Calculated properties

Task: estimate the r2SCAN+rVV10 result for K2MoO2S2 [C2/c].
Answer: mean atomic volume 22.4 Å3/atom

Task: estimate the HSE06+D3 result for Zr2Se3S [Pm].
Answer: mean atomic volume 23.3 Å3/atom

Q: What does r2SCAN+rVV10 give for La3TlN (lanthanum thallium nitride) [Pm-3m]?
A: The mean atomic volume is 26.7 Å3/atom.

Task: estimate the DFT (r2SCAN) result for MgTi2B2O2 [R-3m].
Answer: mean atomic volume 9.1 Å3/atom

Q: What does DFT (r2SCAN) give for AgInSnS4 (silver indium tin sulfide) [Imma]?
A: The mean atomic volume is 22.6 Å3/atom.

Task: estimate the DFT-PBE result for YBi3Te4 (yttrium bismuth telluride) [Pm-3m].
Answer: mean atomic volume 33.8 Å3/atom

In the lab, Ba3B2N4 (P212121) shows a volume of 19.25 Å³/atom (diffraction).
Task: estimate the DFT (r2SCAN) result for Ba3B2N4 (barium nitridoborate) [Pnna].
Answer: mean atomic volume 15.0 Å3/atom

Experiment gives LaNbO4 (C2/c) a volume of 13.95 Å³/atom (diffraction).
Task: estimate the DFT (r2SCAN) result for LaNbO4 [Cmc21].
Answer: mean atomic volume 13.7 Å3/atom

Task: estimate the DFT (r2SCAN) result for Sc2Ir5GaB2 (scandium iridium gallium boride) [P4/mbm].
Answer: mean atomic volume 13.3 Å3/atom

Q: What does DFT-PBEsol give for BaCaGe4 (barium calcium germanide) [P6/mmm]?
A: The mean atomic volume is 24.8 Å3/atom.

Task: estimate the DFT (r2SCAN) result for HoThSbO2 [I4mm].
Answer: mean atomic volume 19.6 Å3/atom

Q: What does r2SCAN+rVV10 give for MoO3·H2O [P21]?
A: The mean atomic volume is 10.0 Å3/atom.